Simulation summary

crystal  symmetry  functional  remark  result  lab value
orthorhombic NiIn10S10  Pbam  HSE06  -  calculated smallest direct band-gap energy Eg,dir 0.33 eV; calculated fundamental gap including spin–orbit effects 0.33 eV; calculated minimum vertical band gap in the presence of SOC 0.33 eV  -
orthorhombic Cs2KScAs2  Ibam  HSE06  -  calculated smallest direct band-gap energy Eg,dir 1.87 eV; calculated fundamental gap including spin–orbit effects 1.87 eV  -
cubic Yb2Ge2O7 (ytterbium digermanate)  Fd-3m  HSE06  -  calculated smallest direct band-gap energy Eg,dir 4.72 eV  -
ErZn3P3  P63/mmc  HSE06  4f levels left out  calculated smallest direct band-gap energy Eg,dir 2.03 eV  -
Sr3Cr2O8  P-1  r2SCAN+U  -  calculated smallest direct band-gap energy Eg,dir 0.54 eV  -
orthorhombic LiMnUS4  Imma  HSE06  -  calculated smallest direct band-gap energy Eg,dir 1.04 eV  -
orthorhombic CsEuZnS3  Cmcm  HSE06  -  calculated smallest direct band-gap energy Eg,dir 1.37 eV  -
spinel magnesium scandium selenide  Fd-3m  HSE06  -  calculated smallest direct band-gap energy Eg,dir 2.03 eV; calculated fundamental gap including spin–orbit effects 1.88 eV; calculated minimum vertical band gap in the presence of SOC 1.88 eV  optical gap = 2.3 eV (a weak edge, below a stronger one near 2.8 eV, at 295 K, from a Tauc plot of absorption, on a powder)
orthorhombic Sr(ClO2)2 (strontium chlorite)  Ccce  HSE06  -  calculated smallest direct band-gap energy Eg,dir 4.10 eV; calculated fundamental gap including spin–orbit effects 4.05 eV  -
monoclinic C8H10O3  P2_1  HSE06  -  calculated smallest direct band-gap energy Eg,dir 3.79 eV; calculated fundamental gap including spin–orbit effects 3.43 eV  -
monoclinic TlMnSnCl5  C2/c  HSE06  -  calculated smallest direct band-gap energy Eg,dir 3.97 eV; calculated fundamental gap including spin–orbit effects 3.63 eV  -
monoclinic (N2H5)2(C6O4Cl2)  P2_1/c  HSE06  -  calculated smallest direct band-gap energy Eg,dir 2.43 eV; calculated fundamental gap including spin–orbit effects 2.43 eV  -
BiNiO3  R3  HSE06  -  calculated smallest direct band-gap energy Eg,dir 0.55 eV  -
orthorhombic Ho2SiO4Se  Pbcm  HSE06  4f levels left out  calculated smallest direct band-gap energy Eg,dir 3.72 eV  -
triclinic Ba16Nb5N19  P-1  r2SCAN  -  calculated smallest direct band-gap energy Eg,dir 2.25 eV  -
monoclinic K3AcNp2S6  C2/m  HSE06  -  calculated smallest direct band-gap energy Eg,dir 1.97 eV  -